Formula  Symmetry  Functional  Volume [Å³/atom]  expt.
Cl6MoNa3  P-31c  r²SCAN+U+rVV10  24.4  volume 25.05 Å³/atom (293 K, diffraction)
O3PbRbTl  P21/m  DFT-r2SCAN  21.1  -